PET-OMAD-S+D3(BJ) (machine-learned potential) predicts that trigonal MgCd₇SSe₇ [P3m1] (-1% biaxial strain in the (0001) plane) (remark: without LO-TO splitting) has a maximum zone-center phonon frequency (no LO-TO splitting) of 314 cm⁻¹. Experiment gives unstrained InP (zinc blende, F-43m) a highest zone-centre phonon of 302 cm⁻¹ (confocal micro-Raman). DFT-r2SCAN gives wurtzite indium phosphide (-2.4% uniaxial strain along [11-20], other dimensions held) (remark: without LO-TO splitting) a maximum zone-center phonon frequency (no LO-TO splitting) of 341 cm⁻¹. PET-OMAD-S (machine-learned potential) predicts that orthorhombic Sn₂Se₃S [Fmm2] (remark: without LO-TO splitting) has a maximum zone-center phonon frequency (no LO-TO splitting) of 335 cm⁻¹. DFT-PBEsol gives cubic barium strontium tungsten oxide Ba₂SrWO₆ [Fm3̄m] (on the lattice of Ba2SrSeO6) (remark: without LO-TO splitting) a maximum zone-center phonon frequency (no LO-TO splitting) of 919 cm⁻¹. DFT-PBEsol gives tetragonal francium scandium fluoride Fr₃ScF₆ [I4/m] (on the lattice of Fr3LuF6) (remark: without LO-TO splitting) a maximum zone-center phonon frequency (no LO-TO splitting) of 464 cm⁻¹. DFT-r2SCAN gives monoclinic cadmium tin sulfide CdSnS₂ [C2/m] (remark: without LO-TO splitting) a maximum zone-center phonon frequency (no LO-TO splitting) of 246 cm⁻¹. DFT (LDA) gives orthorhombic Mg₂AsN₃ [Cmc2₁] (remark: without LO-TO splitting) a maximum zone-center phonon frequency (no LO-TO splitting) of 843 cm⁻¹. PET-OMAD-S (machine-learned potential) predicts that TaAu5 [C2/m] (at 6 GPa) (remark: without LO-TO splitting) has a maximum zone-center phonon frequency (no LO-TO splitting) of 171 cm⁻¹. DFT-PBEsol gives orthorhombic Ba₄Pt₂ZnCuSb₄ [Imm2] (-2% uniaxial strain along [001]) (remark: without LO-TO splitting) a maximum zone-center phonon frequency (no LO-TO splitting) of 195 cm⁻¹. DFT-r2SCAN predicts that orthorhombic intermetallic Ti₂Cr [Cmcm] (-1.5% biaxial strain in the (001) plane, other dimensions held) (remark: without LO-TO splitting) has a maximum zone-center phonon frequency (no LO-TO splitting) of 289 cm⁻¹. Experimentally, unstrained LaTaO4 (P21/c) has a highest zone-centre phonon of 832 cm⁻¹ (polycrystal, 97.5% dense, infrared reflectivity fit). DFT-PBEsol predicts that tetragonal LaTaO₄ (lanthanum tantalate) [I4₁/amd] (on the lattice of LaVO4) (remark: without LO-TO splitting) has a maximum zone-center phonon frequency (no LO-TO splitting) of 950 cm⁻¹. optPBE-vdW predicts that HgPb3Se3Te [R3m] (at 8 GPa) (remark: without LO-TO splitting) has a maximum zone-center phonon frequency (no LO-TO splitting) of 155 cm⁻¹. MACE-MPA-0 (machine-learned potential) predicts that monoclinic Ca₆Te₂Se₃ [C2/m] (remark: without LO-TO splitting) has a maximum zone-center phonon frequency (no LO-TO splitting) of 184 cm⁻¹. DFT-PBEsol predicts that tetragonal lanthanum nickel ruthenium silicide LaNiRuSi₂ [I4̄m2] (on the lattice of LaNiRuGe2) (remark: without LO-TO splitting) has a maximum zone-center phonon frequency (no LO-TO splitting) of 370 cm⁻¹. MACE-MPA-0 (machine-learned potential) gives monoclinic sodium lanthanum silver telluride NaLa₂AgTe₄ [P2/m] (remark: without LO-TO splitting) a maximum zone-center phonon frequency (no LO-TO splitting) of 157 cm⁻¹. DFT-r2SCAN gives rhombohedral lead cadmium selenide PbCdSe₂ [R3m] (on the lattice of HgCdSe2) (remark: without LO-TO splitting) a maximum zone-center phonon frequency (no LO-TO splitting) of 223 cm⁻¹. DFT-r2SCAN predicts that orthorhombic intermetallic CrNi₅ [Cmmm] (remark: without LO-TO splitting) has a maximum zone-center phonon frequency (no LO-TO splitting) of 293 cm⁻¹. PET-OMat-S (machine-learned potential) predicts that trigonal chromium nickel selenide CrNiSe₂ [P3̄1m] (on the lattice of TiCrSe2) (remark: doubtful: it relaxed to a cell whose proportions differ from the given one's by over 8%; without LO-TO splitting) has a maximum zone-center phonon frequency (no LO-TO splitting) of 186 cm⁻¹. DFT-PBEsol gives AgCu5 [P4/mmm] (at 10 GPa) (remark: without LO-TO splitting) a maximum zone-center phonon frequency (no LO-TO splitting) of 282 cm⁻¹. DFT-PBEsol predicts that BaTiAs2O8 [C2/m] (remark: without LO-TO splitting) has a maximum zone-center phonon frequency (no LO-TO splitting) of 918 cm⁻¹. DFT-PBEsol gives rhombohedral Hg₂Zn₃S₂Te₃ [R3m] (+0.5% biaxial strain in the (10-10) plane) (remark: without LO-TO splitting) a maximum zone-center phonon frequency (no LO-TO splitting) of 311 cm⁻¹. DFT-r2SCAN gives Cu2HgTe2 [Pmmn] (remark: without LO-TO splitting) a maximum zone-center phonon frequency (no LO-TO splitting) of 156 cm⁻¹. DFT-r2SCAN predicts that tetragonal MgHgSi₂P₄ [I4̄] (remark: without LO-TO splitting) has a maximum zone-center phonon frequency (no LO-TO splitting) of 479 cm⁻¹. DFT-r2SCAN predicts that trigonal strontium gold magnesium phosphide Sr₃Au₂Mg₂P₄ [P3̄m1] (on the lattice of Sr3Ag2Mg2P4) (remark: without LO-TO splitting) has a maximum zone-center phonon frequency (no LO-TO splitting) of 345 cm⁻¹. DFT-PBEsol predicts that orthorhombic LaSe₂ (lanthanum diselenide) [Immm] (remark: without LO-TO splitting) has a maximum zone-center phonon frequency (no LO-TO splitting) of 278 cm⁻¹. PET-MAD-S 1.6 (machine-learned potential) gives monoclinic yttrium aluminum indium oxide Y₂AlInO₆ [Cm] (-1% biaxial strain in the (100) plane) (remark: without LO-TO splitting) a maximum zone-center phonon frequency (no LO-TO splitting) of 752 cm⁻¹. DFT-r2SCAN gives monoclinic intermetallic V₁₀InGa [C2/m] (+1% biaxial strain in the (100) plane) (remark: without LO-TO splitting) a maximum zone-center phonon frequency (no LO-TO splitting) of 333 cm⁻¹. vdW-DF2 gives cubic barium strontium silicide BaSrSi [F4̄3m] (remark: without LO-TO splitting) a maximum zone-center phonon frequency (no LO-TO splitting) of 158 cm⁻¹. DFT-PBEsol predicts that rhombohedral palladium silver carbide PdAgC₂ [R3̄m] (remark: without LO-TO splitting) has a maximum zone-center phonon frequency (no LO-TO splitting) of 683 cm⁻¹. DFT-r2SCAN predicts that monoclinic cadmium zinc tungsten oxide CdZn₃W₄O₁₆ [P2] (remark: without LO-TO splitting) has a maximum zone-center phonon frequency (no LO-TO splitting) of 901 cm⁻¹. SevenNet-0 (machine-learned potential) gives orthorhombic intermetallic Co₅Pt [Cmmm] (remark: without LO-TO splitting) a maximum zone-center phonon frequency (no LO-TO splitting) of 219 cm⁻¹. DFT-PBEsol gives cubic intermetallic LiNbIrTl [F4̄3m] (remark: without LO-TO splitting) a maximum zone-center phonon frequency (no LO-TO splitting) of 386 cm⁻¹.